Task: estimate the SCAN result for B1 BaTe (at 1 gigapascals).
Answer: atomic volume 42.6 Å^3/atom
In the lab, BaTe (Fm-3m) at ambient pressure shows a volume of 42.62 Å³/atom (diffraction).

Q: What does PET-OMAD-S (machine-learned potential) give for CsRbH<sub>2</sub> [P4/mmm]?
A: The transverse wave speed c<sub>T</sub> in a polycrystalline solid is 1.582 km/s and the Debye temperature derived from elastic moduli is 171.0 K.

Task: estimate the DFT-LDA result for C15 LaPt<sub>2</sub>.
Answer: average DOS within approximately ±0.2 eV of the Fermi level 0.403 states/eV per atom

Task: estimate the GW (G₀W₀@LDA) result for rock-salt MgSe [Fm-3m].
Answer: computed bandgap energy 2.71 eV
When MgSe (zincblende, F-43m) is measured, the band gap is 4.0 eV.